Crystal, Symmetry, System, Method, Remark, Result, measured
antifluorite Rb2Se, Fm-3m, -, GW (G0W0@PBE), -, theoretical band gap 3.4 eV, -
Pb2ZrTiO6, P4/mmm, -, DFT-HSE06, -, theoretical smallest direct gap 3.588 eV, -
CuAu-ordered GaAlAs2, -, -, PBEsol+D3, -, hole mass (harmonic mean over directions) 0.127 m_e, -
Ga2AsCl, P-6m2, -, DFT (LDA), -, theoretical band gap 0.0 eV, -
antiperovskite Mn3GaC, -, no spin, PW91, -, volume 11 Å³/atom, Mn3GaC (Pm-3m): volume = 11.83 Å³/atom (diffraction)
TiO2, Fd-3m, +0.75% biaxial strain in the (001) plane, DFT (LDA), -, "energy relative to the unstrained cell 0.489 meV/atom; mean in-plane stress, positive in tension 0.469 GPa", -
Pt3Se2Te4, C2/m, C2/m order with 39% unlike pairs, optB88-vdW, doubtful: it includes the strain energy of another functional's geometry, energy relative to the Cm order 10.57 meV/atom, -
Cs2LiLuCl6, Fm-3m, at 1.5 GPa, r2SCAN+SOC, -, theoretical smallest direct gap 5.711 eV, -
Ga3AlN4, Amm2, -, HSE06@PBE, -, theoretical smallest direct gap 3.538 eV, "Ga3AlN4 (alloy, P63mc): band gap = 3.95 eV (film, 106 nm, 300 K, spectroscopic ellipsometry)"
rhombohedral Sb, R-3m, at 1.5 GPa, DFT-PBEsol, without LO-TO splitting, highest zone-center phonon 133 cm-1, "Sb (A7 (Sb-I), R-3m) at ambient pressure: highest zone-centre phonon = 149.8 cm⁻¹ (300 K, Raman spectroscopy)"
InGaSSe, P-6m2, -, PBE+D3(BJ), -, volume 25 Å³/atom, -
MgCu2PbTe4, I-4, -, PET-MAD-S 1.6 (machine-learned potential), -, volume 31 Å³/atom, -
IrNi3Ge2Si2, Pm, +4.5% biaxial strain in the (100) plane, PET-OMat-S (machine-learned potential), -, "energy relative to the unstrained cell 29.05 meV/atom; mean in-plane stress, positive in tension 7.225 GPa", -
TaN, P6_3/mmc, -, AM05, -, density of states within about 0.2 eV of the Fermi level 0.249 states/eV per atom; mean Fermi velocity 4.954 10⁵ m/s, -
TaNb2N3, P2_1/m, -2% uniaxial strain along [001], DFT-r2SCAN, -, lattice constant a 5.588 Å; lattice constant b 3.073 Å; lattice constant c 7.504 Å; density 10.54 g/cm³; mean distance to the nearest neighbour 2.190 Å; shortest distance from N to its first shell of neighbours 2.160 Å, -
GaAl2N3, Immm, -, DFT-PBE, -, theoretical smallest direct gap 2.651 eV, "GaAl2N3 (alloy, P63mc): band gap = 4.87 eV (film, optical transmittance and reflectance)"